First-principles data

InAl$_{2}$P$_{3}$ (space group #156) / PET-MAD-S 1.6 (machine-learned potential) / volume per atom 22 Å3/atom
ordered W$_{0.75}$Mo$_{0.25}$S$_{2}$ (space group #187) / GFN1-xTB (tight binding) (remark: doubtful: it relaxed to a cell whose proportions differ from the given one's by over 8%) / volume per atom 17 Å3/atom
OsFe3B8 (space group Amm2) / r²SCAN / volume per atom 8 Å3/atom
SrPbTi$_{2}$O$_{6}$ (space group #121) / GGA-PBE / volume per atom 12 Å3/atom
Ir3Pd (space group Pm-3m) / PET-OMat-S (machine-learned potential) / volume per atom 15 Å3/atom
FeCo$_{2}$Ni (space group #123), under biaxial strain of +1.2% in the (001) plane / SevenNet-0 (machine-learned potential) / volume per atom 10 Å3/atom
AuCuSn8 (space group C222) / GGA-PBE / volume per atom 25 Å3/atom
ZrNbSi$_{2}$ (space group #26) / GGA-PBE / volume per atom 17 Å3/atom
Mn (space group #225) / PBE+rVV10L (remark: doubtful) / volume per atom 11 Å3/atom; vs experiment: Mn (I-43m): volume = 12.20 Å³/atom (diffraction)
HfCo2 (space group Fd-3m) / GGA-PBE (remark: doubtful) / volume per atom 14 Å3/atom; vs experiment: volume = 13.68 Å³/atom (diffraction)
TiSi (space group #65) / GGA-PBE / volume per atom 15 Å3/atom
LaCu2Si2 (space group I4/mmm), +4.5% uniaxial strain along [110] / PET-OMAD-S (machine-learned potential) / volume per atom 17 Å3/atom